{"compound": "monoclinic Cd5HgO6", "space_group": "C2/m", "system": "(010) facet, 15.0 Å thick film", "method": "PBEsol", "WF [eV]": 4.8}
{"compound": "LaZrTaN3", "space_group": "P21/m", "system": "C substituting for N (4-fold site), 1 in 12", "method": "r2SCAN", "unit-cell edge length a [Å]": 5.819, "unit-cell parameter b [Å]": 3.337, "cell length c [Å]": 8.560, "average bond length at the dopant site (4 nearest neighbors) [Å]": 2.267, "relative change in volume per atom [%]": 0.894}
{"compound": "orthorhombic ordered InP0.125As0.875", "space_group": "Pmm2", "system": "Si-for-As substitution (site 5 of 5), site fraction 1/14", "method": "r2SCAN", "substitution energy [eV]": 1.8}
{"compound": "triclinic Co4Al5Si", "space_group": "P-1", "method": "r2SCAN", "density of electronic states g(E) within roughly 0.4 eV on either side of the Fermi level [states/eV per atom]": 0.542}
{"compound": "orthorhombic ordered Ga0.2Al0.8N", "space_group": "Immm", "system": "(001) facet, 21.7 Å thick film", "method": "r2SCAN", "EA [eV]": 3.1}
{"compound": "Ba3LaFe2O9", "space_group": "P-3m1", "method": "HSEsol", "remark": "doubtful: the run may have ended in a false, metastable or unconverged electronic or spin state", "maximum local spin moment [μ_B]": 2.417}
{"compound": "YHfCu4", "space_group": "P4/mmm", "system": "(110) surface, 9.4 Å film", "method": "PET-OMAD-S (machine-learned potential)", "surface energy σ [J/m²]": 1.3}
{"compound": "tetragonal ordered Ga0.5Al0.5As0.25Sb0.75", "space_group": "P-4m2", "system": "Zn-for-Ga substitution, site fraction 1/8", "method": "HSE06", "remark": "doubtful: it includes the strain energy of another functional's geometry", "substitution energy [eV]": 0.8}
{"compound": "monoclinic TlHfSe2Cl", "space_group": "P21/m", "method": "r2SCAN", "directionally averaged hole effective mass (harmonic mean) [m0]": 0.807}
{"compound": "monoclinic ordered Hf0.75Zr0.25O2", "space_group": "Pm", "system": "P-for-O substitution (site 2 of 8), site fraction 1/16", "method": "AM05", "net spin magnetisation per cell [μ_B]": 0.999, "maximum local spin moment [μ_B]": 0.255}
{"compound": "tetragonal ordered Ta2W0.5Mo0.5", "space_group": "P4/mmm", "system": "(110) facet, 9.1 Å thick film", "method": "PET-MAD-S 1.6 (machine-learned potential)", "surface energy σ [J/m²]": 2.8}
{"compound": "triclinic SiO2 (silica)", "space_group": "P1", "system": "Au-for-Si substitution (site 2 of 4), site fraction 1/8", "method": "HSE06", "computed largest gap near EF [eV]": 2.793, "computed energy separation between the highest filled and lowest empty states [eV]": 2.393, "net spin magnetisation per cell [μ_B]": 1, "maximum local spin moment [μ_B]": 0.578, "experimental value": "undoped SiO2 (α-quartz, P3121): band gap 8.9 eV"}
{"compound": "SrRuPF", "space_group": "P4/nmm", "system": "(100) surface, 4.0 Å film", "method": "HSE06", "computed Eg^dir [eV]": 0.581}
{"compound": "orthorhombic LuFeO3", "space_group": "Pnma", "system": "(100) facet, 8.3 Å thick film", "method": "HSE06", "maximum local spin moment [μ_B]": 4.162}
{"compound": "triclinic ordered In0.25Ga0.75P0.25As0.75", "space_group": "P1", "system": "(010) facet, 8.1 Å thick film", "method": "r2SCAN", "VBM depth below vacuum [eV]": 5.3}
{"compound": "tetragonal TiIrRh2", "space_group": "P4/mmm", "method": "WC", "remark": "doubtful: it includes the strain energy of another functional's geometry", "formation energy referenced to the Pm-3m phases of TiIr3 and TiRh3 [meV atom⁻¹]": -2.407}
{"compound": "cubic Mg2Sc6O", "space_group": "Fm-3m", "system": "(111) facet, 20.8 Å thick film", "method": "HSE06", "WF [eV]": 3.9}
{"compound": "Sn2TiO4", "space_group": "P42/mbc", "method": "DD-RSH-CAM", "computed largest gap near EF [eV]": 2.373, "computed energy separation between the highest filled and lowest empty states [eV]": 2.373, "experimental value": "optical gap 1.5 eV (roughly, the onset of the photovoltage, at an unstated temperature, by surface photovoltage spectroscopy, on a powder)"}
{"compound": "trigonal HgSbAs", "space_group": "P3m1", "system": "(11-20) facet, 15.8 Å thick film", "method": "BEEF-vdW", "WF [eV]": 4.4}
{"compound": "tetragonal Ta3Te2", "space_group": "I4/mmm", "system": "2D form, number of layers: 1", "method": "HSE06+D3(BJ)", "computed bandgap [eV]": 0.0}
{"compound": "rhombohedral ordered PdGa0.25Al0.75", "space_group": "R3", "system": "neutral N interstitial, 32-atom host supercell, chemical potentials taken from the elemental phases", "method": "r2SCAN", "remark": "doubtful", "defect formation enthalpy ΔHf [eV]": 2.0}
{"compound": "rhombohedral ordered Mg0.4Zn0.6S0.8Te0.2", "space_group": "R3m", "method": "MACE-MPA-0+D3(BJ) (machine-learned potential)", "single-crystal elastic constant C11 [GPa]": 78.99, "single-crystal elastic constant C12 [GPa]": 50.73, "single-crystal elastic constant C13 [GPa]": 39.59, "single-crystal elastic constant C33 [GPa]": 112.7, "single-crystal elastic constant C44 [GPa]": -63.04}
{"compound": "monoclinic ordered Ga1.5Al0.5NAs", "space_group": "Pm", "system": "neutral Al-site vacancy, 32-atom host supercell", "method": "r2SCAN", "density of electronic states g(E) within roughly 0.4 eV on either side of the Fermi level [states/eV per atom]": 0.138}
{"compound": "cubic Co2ZnSi", "space_group": "Fm-3m", "system": "(110) facet, 5.9 Å thick film", "method": "r2SCAN", "computed bandgap [eV]": 0.0}
{"compound": "IrCo", "space_group": "P-3m1", "system": "(10-10) surface, 4.6 Å film", "method": "r2SCAN", "remark": "doubtful: it includes the strain energy of another functional's geometry", "surface energy σ [J/m²]": 2.4}
{"compound": "monoclinic BaI2O6", "space_group": "C2/c", "method": "HSE06", "unit-cell edge length a [Å]": 12.45, "unit-cell parameter b [Å]": 8.369, "cell length c [Å]": 8.344}
{"compound": "orthorhombic TiSi (titanium monosilicide)", "space_group": "Cmcm", "system": "(010) facet, 14.0 Å thick film", "method": "LDA", "density of electronic states g(E) within roughly 0.2 eV on either side of the Fermi level [states/eV per atom]": 0.835}
{"compound": "ε-indium monoselenide", "system": "Na-for-Se substitution (site 2 of 2), site fraction 1/16", "method": "HSE06+D3(BJ)", "computed energy separation between the highest filled and lowest empty states [eV]": 0.000}
{"compound": "hexagonal RhNiP", "space_group": "P-62m", "system": "(10-10) facet, 20.4 Å thick film", "method": "HSE03", "WF [eV]": 4.9}
{"compound": "tetragonal AgCd2AlS4", "space_group": "I-42m", "system": "(100) facet, 11.5 Å thick film", "method": "HSE06", "mean nearest-neighbor separation [Å]": 2.332, "film thickness (nucleus to nucleus) [Å]": 11.79, "shortest interatomic distance [Å]": 2.192}
{"compound": "ordered WSe1.5Te0.5", "system": "S-for-Se substitution (site 1 of 3) in a sheet, 8.33% S doping", "method": "rSCAN", "remark": "doubtful", "EA [eV]": 5.2}
{"compound": "permingeatite (Cu3SbSe4)", "system": "Sc-for-Sb substitution, site fraction 1/4", "method": "PBEsol", "density of electronic states g(E) within roughly 0.4 eV on either side of the Fermi level [states/eV per atom]": 0.468}